Calculated properties

We ran DFT (PBEsol) on neutral antisite Nb on the Al sublattice (Nb_Al) in Al₂Ru₄NbTi (R-3m, no. 166) (32-atom simulation cell) and found that its mean outward displacement of first-shell atoms from the defect site is -0.011 Å and its largest displacement magnitude among host-lattice atoms is 0.059 Å.
We ran PBE+D3 on an atomically thin sheet of Sb₂SeS₂ (remark: doubtful: it includes the strain energy of another functional's geometry) and found that its mixing energy relative to isostructural Sb₂Se₃ and Sb₂S₃ sheets is 24.72 meV per atom.
When Bi₃CoMnSb (Pm, no. 6) is calculated with DFT (PBE), the total magnetic moment per atom is 0.45 μ_B/atom.
We ran HSE06@PBE on a sheet of 3R-MoSSe (R3m) (1 layer) and found that its computed bandgap energy is 2.27 eV. Measurements on MoSSe (P3m1) find an optical gap of 1.78 eV (film, 1 layer, 0 K, photoluminescence of the neutral exciton).